DFT results

InGaN$_2$ [P3m1], -3% uniaxial strain along [0001] by HSE06 hybrid DFT => calculated smallest direct gap 1.636 eV, elastic strain energy 10.44 meV per atom, axial stress under uniaxial loading (tensile positive) -8.034 GPa [observed: In0.5Ga0.5N (alloy, wurtzite, P63mc): band gap 1.75 eV (film, 295 K, optical absorption)]
AgCuAl2Se4 [I-4] by vdW-DF2 => calculated smallest direct gap 0.550 eV
MgAl$_2$GeN$_4$ [I$\bar{4}$2m] by MN15 => calculated smallest direct gap 6.152 eV
AlPO$_4$ [P2$_1$], +1.2% biaxial strain in the (001) plane by r2SCAN meta-GGA => calculated smallest direct gap 6.265 eV